DFT results

Calculations on intermetallic Ta₂RuNiSn₂ in I4̄2d with MACE-MPA-0 (machine-learned potential) (remark: without LO-TO splitting) yield an ω_max(Γ) of 231 1/cm.
Calculations on Pb₄CGe₃ in P4̄m2 (ε_biax = +3% in the (001) plane, all other strains zero) with r2SCAN (remark: without LO-TO splitting) yield an ω_max(Γ) of 350 1/cm.
Measurements on ZnSe (zinc blende, F-43m) find a highest zone-centre phonon of 205 cm⁻¹ (powder, 300 K, Raman scattering). With PBEsol, we obtain for zinc selenide (ZnSe) in P3m1 (remark: without LO-TO splitting) an ω_max(Γ) of 244 1/cm.
With PET-OMat-S (machine-learned potential), we obtain for Sr4Sc4In3Ga in I4mm (-2% uniaxial strain along [110]) (remark: without LO-TO splitting) an ω_max(Γ) of 216 1/cm.
With r2SCAN, we obtain for intermetallic BaPdCdGa in R3m (-2% uniaxial strain parallel to [0001]) (remark: without LO-TO splitting) an ω_max(Γ) of 162 1/cm.
With r2SCAN, we obtain for beryllium cadmium zinc selenide (BeCd₂ZnSe₄) in R3m (remark: without LO-TO splitting) an ω_max(Γ) of 527 1/cm.
With PBEsol, we obtain for strontium silver antimonide (SrAg₄Sb₂) in R3̄m (+3% uniaxial strain parallel to [112̄0]) (remark: without LO-TO splitting) an ω_max(Γ) of 146 1/cm.
With PBEsol, we obtain for B20 RuGe in P213 (+0.75% biaxial strain in the (111) plane) (remark: without LO-TO splitting) an ω_max(Γ) of 300 1/cm.
With r2SCAN, we obtain for Pb3ZnSeTe3 in Cm (remark: without LO-TO splitting) an ω_max(Γ) of 205 1/cm.
With LDA, we obtain for SnSTe in P6₃mc (+2% uniaxial strain parallel to [11̄00]) (remark: doubtful: it relaxed to a cell whose proportions differ from the given one's by over 8%; without LO-TO splitting) an ω_max(Γ) of 255 1/cm.
With MACE-MPA-0 (machine-learned potential), we obtain for CaNiSn2Ge in I4mm (remark: without LO-TO splitting) an ω_max(Γ) of 244 1/cm.
With PET-OMat-S (machine-learned potential), we obtain for LaTi2Ga2 in I4/mmm (on the lattice of LaSc2Ga2) (remark: without LO-TO splitting) an ω_max(Γ) of 195 1/cm.
With PET-OMat-S (machine-learned potential), we obtain for Hf₂V₂CN₃ in Pmm2 (remark: without LO-TO splitting) an ω_max(Γ) of 652 1/cm.
Calculations on hexagonal PdTe ((101̄0) in-plane biaxial strain of -2.4%) with r2SCAN (remark: without LO-TO splitting) yield an ω_max(Γ) of 192 1/cm.
With SevenNet-0 (machine-learned potential), we obtain for lanthanum arsenide (La₄As) in Pm3̄m (remark: without LO-TO splitting) an ω_max(Γ) of 163 1/cm.
With r2SCAN, we obtain for intermetallic BaMgIn₃ in I4̄m2 ((001) in-plane biaxial strain of -1%) (remark: without LO-TO splitting) an ω_max(Γ) of 197 1/cm.
With PBEsol, we obtain for intermetallic ZrOsIrAl in F4̄3m (remark: without LO-TO splitting) an ω_max(Γ) of 286 1/cm.
With r2SCAN, we obtain for ZrAg2 in I4/mmm (remark: without LO-TO splitting) an ω_max(Γ) of 188 1/cm.
With PET-OMat-S (machine-learned potential), we obtain for intermetallic Sc₃NiCu₂ in Cmmm ((001) in-plane biaxial strain of -1.5%) (remark: without LO-TO splitting) an ω_max(Γ) of 236 1/cm.
Calculations on ScB₃N₄ in P4̄m2 (in the unit cell of AlB₃N₄) with PBEsol (remark: without LO-TO splitting) yield an ω_max(Γ) of 1160 1/cm.
With SevenNet-l3i5 (machine-learned potential), we obtain for intermetallic TiIrCu in Cmcm (in the unit cell of TiCoCu) (remark: without LO-TO splitting) an ω_max(Γ) of 313 1/cm.
With LDA, we obtain for TaRhGe in F-43m (remark: without LO-TO splitting) an ω_max(Γ) of 245 1/cm.
With PBEsol, we obtain for ZnMoN2 in P63mc (+2% biaxial strain in the (10-10) plane) (remark: without LO-TO splitting) an ω_max(Γ) of 798 1/cm.
With PET-OMat-S (machine-learned potential), we obtain for Sn₃Pb₃S₂Se₄ in C2 (ε_biax = +1% in the (010) plane, all other strains zero) (remark: without LO-TO splitting) an ω_max(Γ) of 176 1/cm.